1. γ-triphosphorus pentanitride, phosphorus-site silicon (Si<sub>P</sub>) (4-fold site), substituted fraction x = 1/12: r2SCAN+rVV10 theoretical largest gap near E<sub>F</sub> 3.199 eV, theoretical highest occupied to lowest unoccupied eigenvalue gap 0.000 eV [experiment: P3N5 (amorphous): optical gap 5.1 eV (film, approximate value)]
2. fluorite-type strontium chloride in Fm-3m, No. 225: PBE+D4 theoretical largest gap near E<sub>F</sub> 5.308 eV, theoretical highest occupied to lowest unoccupied eigenvalue gap 5.308 eV [experiment: band gap 7.5 eV (Cl K and L2)]
3. GeSi7 in P-43m, neutral Si interstitial, 32-atom cell: DFT-HSE06 (remark: doubtful: the moment doesn't fit the electron count, so bands are partly filled on this k-mesh) theoretical largest gap near E<sub>F</sub> 0.853 eV, theoretical highest occupied to lowest unoccupied eigenvalue gap 0.000 eV, net spin magnetisation per cell 0.727 μ_B, largest local magnetic moment (spin contribution) 0.056 μ_B
4. ScYO<sub>3</sub> in R3c, No. 161: r2SCAN+rVV10 theoretical largest gap near E<sub>F</sub> 5.091 eV, theoretical highest occupied to lowest unoccupied eigenvalue gap 5.091 eV [experiment: ScYO3 (phase not stated): band gap 5.8 eV (film, co-sputtered on Ge)]
5. InGa<sub>6</sub>AlN<sub>8</sub> in Cm, No. 8, neutral antisite aluminum on the gallium sublattice (Al<sub>Ga</sub>) (site 1 of 6), calculated in a cell of 32 atoms: PBE0@PBE theoretical largest gap near E<sub>F</sub> 3.346 eV, theoretical highest occupied to lowest unoccupied eigenvalue gap 3.346 eV
6. ZrSSe in C2/m, No. 12, neutral zirconium self-interstitial (Zr<sub>i</sub>), calculated in a cell of 36 atoms: rev-vdW-DF2 theoretical largest gap near E<sub>F</sub> 0.219 eV, theoretical highest occupied to lowest unoccupied eigenvalue gap 0.000 eV [experiment: ZrSSe (P-3m1): band gap 1.46 eV (single crystal, n-type, approximate)]
7. Ca<sub>2</sub>MgCdN<sub>2</sub>I<sub>2</sub> in Cmm2, No. 35: DFT-PBE theoretical largest gap near E<sub>F</sub> 0.671 eV, theoretical highest occupied to lowest unoccupied eigenvalue gap 0.671 eV
8. arsenic tritelluride (As<sub>2</sub>Te<sub>3</sub>) in C2/m, No. 12, neutral tellurium vacancy (V<sub>Te</sub>) (site 1 of 3), calculated in a cell of 30 atoms: DFT (LDA) theoretical largest gap near E<sub>F</sub> 0.226 eV, theoretical highest occupied to lowest unoccupied eigenvalue gap 0.038 eV [experiment: undoped As2Te3 (monoclinic, C2/m): band gap 1.0 eV (0 K)]
9. Cd<sub>3</sub>Be<sub>2</sub>S<sub>5</sub> in Cm, No. 8, sulfur-site bromine (Br<sub>S</sub>) (site 5 of 5), substituted fraction x = 1/15: RPBE+D3 theoretical largest gap near E<sub>F</sub> 1.364 eV, theoretical highest occupied to lowest unoccupied eigenvalue gap 0.000 eV
10. InSc3N4 in Pmm2: HSE06+D3(BJ)-ATM theoretical largest gap near E<sub>F</sub> 2.390 eV, theoretical highest occupied to lowest unoccupied eigenvalue gap 2.390 eV
11. ordered MgS<sub>0.5</sub>Te<sub>0.5</sub> in P3m1, No. 156, neutral tellurium vacancy (V<sub>Te</sub>), calculated in a cell of 36 atoms: DFT-PBEsol theoretical largest gap near E<sub>F</sub> 1.352 eV, theoretical highest occupied to lowest unoccupied eigenvalue gap 1.352 eV
12. GeSi2 in P3m1, P substituting for Ge (site 1 of 4), 1 in 12: DFT (LDA) theoretical largest gap near E<sub>F</sub> 0.374 eV, theoretical highest occupied to lowest unoccupied eigenvalue gap 0.000 eV
13. Al<sub>5</sub>GaN<sub>6</sub> in P3m1, No. 156: PBE+D3 theoretical largest gap near E<sub>F</sub> 3.614 eV, theoretical highest occupied to lowest unoccupied eigenvalue gap 3.614 eV
14. tantala (Ta<sub>2</sub>O<sub>5</sub>) in Cmmm, No. 65: r2SCAN+D3(BJ) theoretical largest gap near E<sub>F</sub> 2.685 eV, theoretical highest occupied to lowest unoccupied eigenvalue gap 2.685 eV [experiment: Ta2O5 (phase not stated): band gap 4.0 eV (approximate)]
15. InGaAl₂N₄ in P4̄2m, O_N center, 1 in every 16 substituted: DFT-PBEsol theoretical largest gap near E<sub>F</sub> 1.607 eV, theoretical highest occupied to lowest unoccupied eigenvalue gap 0.000 eV
16. gallium(II) sulfide (GaS), sulfur-site iodine (I<sub>S</sub>) in a sheet, substituted fraction x = 1/18: DFT-PBE (remark: doubtful: the moment doesn't fit the electron count, so bands are partly filled on this k-mesh) theoretical largest gap near E<sub>F</sub> 2.036 eV, theoretical highest occupied to lowest unoccupied eigenvalue gap 0.000 eV
17. Si5C4Ge in I-4: DFT-r2SCAN theoretical largest gap near E<sub>F</sub> 1.184 eV, theoretical highest occupied to lowest unoccupied eigenvalue gap 1.184 eV
18. Ge<sub>2</sub>Sn<sub>3</sub>SiN<sub>8</sub> in Pm, No. 6: HSEsol theoretical largest gap near E<sub>F</sub> 2.320 eV, theoretical highest occupied to lowest unoccupied eigenvalue gap 2.320 eV
19. InGa<sub>3</sub>Se<sub>2</sub>S<sub>2</sub> in P3m1, No. 156, sulfur-site iodine (I<sub>S</sub>) (next to 3 In), substituted fraction x = 1/8: PBE+D3(BJ) (remark: doubtful: the moment doesn't fit the electron count, so bands are partly filled on this k-mesh) theoretical largest gap near E<sub>F</sub> 0.743 eV, theoretical highest occupied to lowest unoccupied eigenvalue gap 0.000 eV
20. 2H-tungsten diselenide, neutral hydrogen interstitial defect (H<sub>i</sub>), calculated in a cell of 24 atoms: PBE+D3(BJ) theoretical largest gap near E<sub>F</sub> 0.561 eV, theoretical highest occupied to lowest unoccupied eigenvalue gap 0.000 eV [experiment: undoped WSe2 (layer-type, P63/mmc): band gap 1.2 eV]
21. CaFCl in P4/nmm, No. 129, (001) biaxial strain, ε<sub>∥</sub> = +0.75%: DFT-r2SCAN theoretical largest gap near E<sub>F</sub> 6.244 eV, theoretical highest occupied to lowest unoccupied eigenvalue gap 6.244 eV
22. HfSSe, neutral Se vacancy (site 1 of 3) in a sheet, 27-atom cell: DFT-PBE theoretical largest gap near E<sub>F</sub> 0.994 eV, theoretical highest occupied to lowest unoccupied eigenvalue gap 0.000 eV
23. BaSrTi2O6 in I4mm, F substituting for O (6-fold site), 1 in 18: DFT (LDA) theoretical largest gap near E<sub>F</sub> 1.849 eV, theoretical highest occupied to lowest unoccupied eigenvalue gap 0.000 eV [experiment: Ba0.5Sr0.5TiO3 (alloy, Pm-3m): optical gap 3.05 eV (film, spin-coated at 5500 rpm on Si, annealed at 850 C, Tauc plot from reflectance)]
24. thallium(I) arsenate (Tl<sub>3</sub>AsO<sub>4</sub>) in P6<sub>3</sub>, No. 173: DFT-HSE06 theoretical largest gap near E<sub>F</sub> 3.570 eV, theoretical highest occupied to lowest unoccupied eigenvalue gap 3.570 eV
25. rhombohedral LAO, aluminum-site germanium (Ge<sub>Al</sub>), substituted fraction x = 1/8: DFT-PBEsol theoretical largest gap near E<sub>F</sub> 3.703 eV, theoretical highest occupied to lowest unoccupied eigenvalue gap 0.000 eV [experiment: undoped LaAlO3 (R-3c): band gap 5.6 eV (single crystal, optical measurement)]
26. ordered Sn<sub>0.125</sub>Si<sub>0.875</sub> in P-43m, No. 215: HSE06@PBE theoretical largest gap near E<sub>F</sub> 0.721 eV, theoretical highest occupied to lowest unoccupied eigenvalue gap 0.721 eV
27. GaAl<sub>5</sub>P<sub>6</sub> in Cm, No. 8, neutral antisite gallium on the aluminum sublattice (Ga<sub>Al</sub>) (site 1 of 5), calculated in a cell of 36 atoms: HSE06@PBE theoretical largest gap near E<sub>F</sub> 2.663 eV, theoretical highest occupied to lowest unoccupied eigenvalue gap 2.663 eV
28. orthorhombic magnesium germanium nitride in Pna2<sub>1</sub>, No. 33: DFT (LDA) theoretical largest gap near E<sub>F</sub> 2.970 eV, theoretical highest occupied to lowest unoccupied eigenvalue gap 2.970 eV [experiment: MgGeN2 (Pna21): band gap 4.28 eV (film, optical transmittance)]
29. Th<sub>2</sub>CeO<sub>6</sub> in Immm, No. 71, neutral thorium vacancy (V<sub>Th</sub>), calculated in a cell of 36 atoms: HSEsol theoretical largest gap near E<sub>F</sub> 2.150 eV, theoretical highest occupied to lowest unoccupied eigenvalue gap 0.000 eV, net spin magnetisation per cell 4 μ_B, largest local magnetic moment (spin contribution) 0.513 μ_B
30. SrLaGaO4 in Imm2, neutral Ga-on-Sr antisite, under -1.5% of biaxial strain in the (100) plane, 35-atom cell: WC theoretical largest gap near E<sub>F</sub> 1.881 eV, theoretical highest occupied to lowest unoccupied eigenvalue gap 0.546 eV
31. zinc-blende AlAs in F-43m, Ge substituting for As, 1 in 27: HSEsol theoretical largest gap near E<sub>F</sub> 1.467 eV, theoretical highest occupied to lowest unoccupied eigenvalue gap 0.087 eV, largest local magnetic moment (spin contribution) 0.178 μ_B [experiment: undoped AlAs (F-43m): band gap 2.17 eV (298 K)]
32. CuScSe<sub>2</sub> in I-42d, No. 122, scandium-site cadmium (Cd<sub>Sc</sub>), 12.5% Cd doping: DFT-r2SCAN theoretical largest gap near E<sub>F</sub> 1.310 eV, theoretical highest occupied to lowest unoccupied eigenvalue gap 0.000 eV